With r²SCAN, we obtain for an In atom occupying a Ga lattice site in GaPt<sub>5</sub>Mg in P4/mmm (1 in 4) a length of lattice vector a of 3.908 Å, a cell parameter along the c axis of 7.451 Å, a mean dopant-site bond length (CN = 8) of 2.671 Å and a change in average atomic volume of 2.219 %.

Calculations on Sr substituting for Ba (9-fold site) in Ba5Al5P in P-6m2 (1 in 15) with r²SCAN yield a length of lattice vector a of 5.935 Å, a cell parameter along the c axis of 11.01 Å, a mean dopant-site bond length (CN = 9) of 3.497 Å and a change in average atomic volume of -0.396 %.

Calculations on Bi<sub>3</sub>ScO<sub>6</sub> in P2<sub>1</sub>/c with HSE06 yield a length of lattice vector a of 5.666 Å, a length of lattice vector b of 6.199 Å and a cell parameter along the c axis of 9.983 Å.

Calculations on P substituting for As (site 2 of 4) in Al3B3As4Sb2 in P3m1 (1 in 12) with r²SCAN yield a length of lattice vector a of 3.802 Å, a cell parameter along the c axis of 19.06 Å, a mean dopant-site bond length (CN = 4) of 2.227 Å and a change in average atomic volume of -0.692 %.

With HSE06, we obtain for ordered Mg<sub>0.5</sub>Zn<sub>0.5</sub>Se in I-42d a length of lattice vector a of 5.832 Å, a cell parameter along the c axis of 11.60 Å, a mass per unit volume of 4.167 g cm⁻³, an average nearest-neighbour interatomic distance of 2.499 Å and a shortest interatomic contact of 2.476 Å.

Calculations on ordered BiSbS<sub>0.5</sub>Te<sub>2.5</sub> in Cm with r2SCAN+D3(BJ) yield a length of lattice vector a of 7.419 Å, a length of lattice vector b of 4.280 Å and a cell parameter along the c axis of 20.41 Å.

With r²SCAN, we obtain for SnSc<sub>4</sub>N<sub>2</sub>S in P-6m2 a length of lattice vector a of 3.329 Å and a cell parameter along the c axis of 13.05 Å.

With r²SCAN, we obtain for BiAgMg in P4/nmm a length of lattice vector a of 4.521 Å, a cell parameter along the c axis of 6.914 Å, a mass per unit volume of 8.017 g cm⁻³, an average nearest-neighbour interatomic distance of 2.969 Å and a shortest interatomic contact of 2.945 Å.

With PBEsol, we obtain for InTiF5 in Imm2 a length of lattice vector a of 7.573 Å, a length of lattice vector b of 8.899 Å, a cell parameter along the c axis of 3.907 Å, a mass per unit volume of 3.250 g cm⁻³, an average nearest-neighbour interatomic distance of 1.969 Å and a mean Ti–neighbor distance (6 nearest neighbors) of 1.883 Å.

With r²SCAN, we obtain for a Pb atom occupying a Sc lattice site in Sc<sub>2</sub>C in P-3m1 (1 in 18) a length of lattice vector a of 3.333 Å, a cell parameter along the c axis of 5.610 Å, a mean dopant-site bond length (CN = 3) of 2.668 Å and a change in average atomic volume of -0.285 %.

Calculations on Cu<sub>3</sub>Pt<sub>2</sub>Ba in P6/mmm with r²SCAN yield a length of lattice vector a of 5.508 Å, a cell parameter along the c axis of 4.077 Å, a mass per unit volume of 11.13 g cm⁻³, an average nearest-neighbour interatomic distance of 2.684 Å and a mean Cu–neighbor distance (8 nearest neighbors) of 2.670 Å.

With r²SCAN, we obtain for a Cd atom occupying an Al lattice site (3-fold site) in π-Al<sub>9</sub>FeMg<sub>3</sub>Si<sub>5</sub> (1 in 18) a length of lattice vector a of 6.629 Å, a cell parameter along the c axis of 7.862 Å, a mean dopant-site bond length (CN = 3) of 2.614 Å and a change in average atomic volume of 1.508 %.

Measurements on TaInO4 (P2/c) find a = 4.826, b = 5.775, c = 5.155 Å (wolframite, powder XRD, on the paper's own axes). Calculations on monoclinic TaInO<sub>4</sub> with HSE06 yield a length of lattice vector a of 4.840 Å, a length of lattice vector b of 5.803 Å and a cell parameter along the c axis of 5.168 Å.

Calculations on a Ga atom occupying a Sn lattice site (site 4 of 6) in Sn<sub>6</sub>Au<sub>2</sub>NiPd<sub>6</sub> in P3m1 (1 in 18) with r²SCAN yield a length of lattice vector a of 4.403 Å, a cell parameter along the c axis of 16.73 Å, a mean dopant-site bond length (CN = 6) of 2.573 Å and a change in average atomic volume of -0.997 %.

With r²SCAN, we obtain for a Cu atom occupying a Mg lattice site (next to 4 Ir, 4 Mg and 3 Si) in ordered Mg<sub>1.5</sub>Zn<sub>0.5</sub>IrSi in P3m1 (1 in 12) a length of lattice vector a of 4.113 Å, a cell parameter along the c axis of 8.661 Å, a mean dopant-site bond length (CN = 11) of 2.716 Å and a change in average atomic volume of -1.042 %.

With r²SCAN, we obtain for a Ge atom occupying a Pb lattice site (6-fold site) in shandite-type Pb<sub>2</sub>Pd<sub>3</sub>Se<sub>2</sub> (1 in 8) a length of lattice vector a of 6.011 Å, a cell parameter along the c axis of 14.43 Å, a mean dopant-site bond length (CN = 6) of 2.704 Å and a change in average atomic volume of -1.261 %.